Ga2Ru (Fddd) was studied in r2SCAN+D3(BJ)-ATM, where its E_form equals -0.46 eV atom⁻¹. When it is measured, the formation enthalpy is -123 kJ/mol (give or take 0.017, by direct synthesis calorimetry).
Within r2SCAN+SOC, the neutral V_C defect (site 1 of 5) in C5SiTa4Zr2 (Pm) (24-atom simulation cell) is found to have a N(E) within ~0.4 eV of EF of 0.356 states/eV per atom.
Within optB88-vdW, the Cs_Ba defect (6-fold site) in monoclinic Ba2O4Ti (substitution level 1/8) is found to have a total spin magnetic moment of the cell of 1 μB and a maximum atom-resolved spin moment of 0.374 μB.
scheelite-type LuO4P was studied in r²SCAN, where its E_form equals -3.19 eV atom⁻¹. As measured, LuO4P (I41/amd) has a formation enthalpy of -1956 kJ/mol (powder, 298.15 K, oxide-melt solution calorimetry).
Within r2SCAN+D3(BJ), the Bi_S defect (next to 3 Ga) in ordered Ga0.875Al0.125Se0.75S0.25 (P3m1) (substitution level 1/6) is found to have a calculated width of the largest electronic gap close to EF of 0.939 eV and a calculated occupied-unoccupied gap of 0.000 eV.
BaP2RhRu (I-4m2) was studied in GGA-PBEsol, where its E_form equals -1.04 eV atom⁻¹.
The (010) surface of Ba6N2P (C2/m) (6.2 Å thick) was studied in r²SCAN, where its surface formation energy equals 0.36 J m⁻².
The (010) surface of Ba5Ca (Amm2) (4.3 Å thick) was studied in LDA (remark: doubtful: the cells may differ in a second way, such as a distortion that only some of them made, so their differences needn't come from the stated change), where its N(E) within ~0.2 eV of EF equals 1.172 states/eV per atom.
The neutral V_Sr defect (site 2 of 2) in ordered Sr2NBr0.5I0.5 (R-3m) (32-atom simulation cell) was studied in BEEF-vdW, where its total spin magnetic moment of the cell equals 1.998 μB and its maximum atom-resolved spin moment equals 0.400 μB.
Within LDA, the (001) surface of C3Ta2W (I4/mmm) (13.2 Å thick) (remark: doubtful: it includes the strain energy of another functional's geometry) is found to have a surface formation energy of 1.71 J m⁻².
The Ni_B defect in AlBCu2Se4 (I-4) (substitution level 1/4) was studied in DD-RSH-CAM (remark: doubtful: the moment doesn't fit the electron count, so bands are partly filled on this k-mesh), where its calculated width of the largest electronic gap close to EF equals 2.126 eV, its calculated occupied-unoccupied gap equals 0.000 eV, its total spin magnetic moment of the cell equals 1.497 μB and its maximum atom-resolved spin moment equals 1.731 μB.
O3TiV (R32) was studied in GGA-PBEsol (remark: not the ground state), where its N(E) within ~0.4 eV of EF equals 0.560 states/eV per atom, its spin polarization around the Fermi energy equals 32.91 % and its maximum atom-resolved spin moment equals 1.203 μB.